Compound & Symmetry & Case & Functional & Remark & Result & observed \\
\hline
SnSiO$_{4}$ & P2$_{1}$/c & ε$_{biax}$ = -1.2% in the (001) plane & GGA-PBEsol & - & electron effective mass 0.30 m_0 & - \\
Zr$_{4}$CoIr$_{3}$Sb$_{4}$ & P-43m & - & GGA-PBEsol & - & formation enthalpy -0.92 eV/atom & - \\
TiCo$_{6}$Ge$_{4}$Si$_{2}$ & P-6m2 & - & vdW-DF-cx & - & computed electronic band gap 0.00 eV & - \\
L10 FePt & - & - & r2SCAN meta-GGA & - & DOS within ~0.2 eV of E$_{F}$ 0.610 states/eV per atom; average v$_{F}$ 5.382 10⁵ m/s; spin polarisation in the vicinity of the Fermi level -54.93 %; maximum atom-resolved spin moment 3.282 μ_B & ordered moment = 2.8 μB (for Fe, by neutron diffraction, on a bulk sample) \\
NiCu$_{2}$Zn & P4/mmm & ε$_{biax}$ = -0.8% in the (001) plane & CHGNet 0.3.0 (machine-learned potential) & - & volume per atom 11.9 Å³ per atom & unstrained NiCu2Zn (P4/mmm): volume = 12.01 Å³/atom (diffraction) \\
Sc2InN3 & P-3m1 & +3% biaxial strain in the (0001) plane & r²SCAN+D3(BJ) & - & lowest ω$_{opt}$(Γ) (< 0 if imaginary) 117.5 cm^-1; mean high-frequency relative permittivity 8.554 & - \\
TaMoCN & Pmm2 & - & GGA-PBEsol & - & DOS within ~0.2 eV of E$_{F}$ 0.112 states/eV per atom & - \\
SrAgBi & P6$_{3}$/mmc & [11-20], [0001] shear strain component = +1.12% & GGA-PBE & - & energy difference ΔE with respect to the unstrained lattice 0.213 meV per atom; τ 0.196 GPa & - \\
WRuO$_{4}$ & P-42$_{1}$m & - & GGA-PBEsol & - & volume per atom 10.7 Å³ per atom & - \\
HfTiF8 & P2 & - & PET-MAD-S 1.6+D3(BJ) (machine-learned potential) & - & lowest ω$_{opt}$(Γ) (< 0 if imaginary) 61.78 cm^-1 & - \\
WZ InAs & - & [1-100], [11-20] shear strain component = +0.75% & GGA-PBEsol & - & energy difference ΔE with respect to the unstrained lattice 0.105 meV per atom; τ 0.171 GPa & - \\
InAlP$_{2}$ & P3m1 & with the lattice vectors of GaAlP$_{2}$ & GGA-PBEsol & without LO-TO splitting & highest optical phonon frequency at Γ 478 cm^-1 & - \\
PbZrO$_{3}$ & P4mm & ε$_{biax}$ = -1% in the (001) plane & GGA-PBEsol & - & volume per atom 14.3 Å³ per atom & unstrained PbZrO3 (Pbam): volume = 14.25 Å³/atom (300 K, diffraction) \\
lonsdaleite Ge & - & ε$_{biax}$ = +1.2% in the (0001) plane & GFN1-xTB (tight binding) & - & volume per atom 24.8 Å³ per atom & unstrained Ge (Fd-3m): volume = 22.63 Å³/atom (298 K, diffraction) \\
Pr$_{3}$Co$_{6}$Cd$_{2}$ & Im-3m & - & GGA-PBE & - & lattice parameter along the a axis 9.326 Å & - \\
rock-salt TiN & Fm-3m & -1.5% biaxial strain in the (001) plane & GFN1-xTB (tight binding) & - & lowest ω$_{opt}$(Γ) (< 0 if imaginary) 247.2 cm^-1 & - \\